Computed values

Task: estimate the optB88-vdW result for monoclinic NbMoIr3Co3 (space group Pm) (remark: doubtful: it includes the strain energy of another functional's geometry).
Answer: enthalpy of formation -0.3 eV atom⁻¹

Q: What does PBE give for trigonal MoTiTe4 (space group P-3m1) (remark: doubtful: it includes the strain energy of another functional's geometry)?
A: The enthalpy of formation is -0.3 eV atom⁻¹.

Task: estimate the PET-OMat-S (machine-learned potential) result for rock salt CrN (remark: not the ground state).
Answer: enthalpy of formation -0.4 eV atom⁻¹
Measurements on CrN (Fm-3m) find a formation enthalpy of -121 kJ/mol (298 K).

Task: estimate the MACE-MPA-0 (machine-learned potential) result for a two-dimensional crystal of BiSbSeTe2.
Answer: enthalpy of formation -0.3 eV atom⁻¹

Task: estimate the PBEsol result for monoclinic WO3 (space group P21/c).
Answer: enthalpy of formation -2.2 eV atom⁻¹
In the lab, it shows a formation enthalpy of -201.45 kcal/mol (298 K, yellow form).

Q: What does PET-OMAD-S (machine-learned potential) give for tetragonal HgZnSiS4 (space group I-4)?
A: The enthalpy of formation is -0.6 eV atom⁻¹.

Task: estimate the WC result for orthorhombic SbNbO4 (space group Cmmm) (remark: doubtful: it includes the strain energy of another functional's geometry).
Answer: enthalpy of formation -2.0 eV atom⁻¹

Q: What does LDA give for tetragonal Mg4Sb2Se (space group P4/mmm)?
A: The enthalpy of formation is -0.4 eV atom⁻¹.

Q: What does LDA give for PdNiSn2 (space group Pmn21) (remark: doubtful: it includes the strain energy of another functional's geometry)?
A: The enthalpy of formation is -0.4 eV atom⁻¹.

Task: estimate the SevenNet-0 (machine-learned potential) result for cubic Ba2TiPbO6 (space group Fm-3m).
Answer: enthalpy of formation -2.4 eV atom⁻¹

Q: What does SevenNet-l3i5 (machine-learned potential) give for AgHgAsS3 (space group Cc)?
A: The enthalpy of formation is -0.1 eV atom⁻¹.

Task: estimate the vdW-DF result for tetragonal KLaNb2O6 (space group P4/mmm) (remark: doubtful: it includes the strain energy of another functional's geometry).
Answer: enthalpy of formation -2.9 eV atom⁻¹

Q: What does PBE give for tetragonal InAgSi2O6 (space group I-42m)?
A: The enthalpy of formation is -1.7 eV atom⁻¹.

Task: estimate the PET-OMat-S (machine-learned potential) result for cubic CaGa2 (space group Fd-3m).
Answer: enthalpy of formation -0.4 eV atom⁻¹
As measured, CaGa2 (P63/mmc) has a formation enthalpy of -116 kJ/mol (give or take 0.05, at 298 K, by liquid-gallium solution calorimetry).

Q: What does PBEsol give for Sr2BiNbO6 (space group P4/mmm)?
A: The enthalpy of formation is -2.3 eV atom⁻¹.

Q: What does revPBE give for Li3FeF6 (space group R-3) (remark: doubtful: it includes the strain energy of another functional's geometry)?
A: The enthalpy of formation is -2.7 eV atom⁻¹.

Q: What does PBE give for FeCoZnSi (space group F-43m)?
A: The enthalpy of formation is 0.0 eV atom⁻¹.

Q: What does PET-OMat-S+D3(BJ) (machine-learned potential) give for trigonal InGa3Se3S (space group P3m1)?
A: The enthalpy of formation is -0.5 eV atom⁻¹.

Task: estimate the PBE+SOC result for tetragonal RbKH2 (space group P4/mmm).
Answer: enthalpy of formation -0.3 eV atom⁻¹

Task: estimate the PET-OMAD-S+D3(BJ) (machine-learned potential) result for monoclinic Sc2GaN3 (space group C2/c).
Answer: enthalpy of formation -1.5 eV atom⁻¹

Task: estimate the PET-OMat-S (machine-learned potential) result for monoclinic B3As3N8 (space group Pm).
Answer: enthalpy of formation 0.1 eV atom⁻¹

Q: What does PET-MAD-S 1.6+D3(BJ) (machine-learned potential) give for KHgSb (space group P63/mmc)?
A: The enthalpy of formation is -0.5 eV atom⁻¹.

Q: What does LDA give for cubic YHg (space group Fm-3m)?
A: The enthalpy of formation is -0.4 eV atom⁻¹.

Task: estimate the PW91 result for InGaAs2 (space group Cm) (Cm order with 61% unlike pairs) (remark: doubtful: it includes the strain energy of another functional's geometry).
Answer: enthalpy of formation -0.3 eV atom⁻¹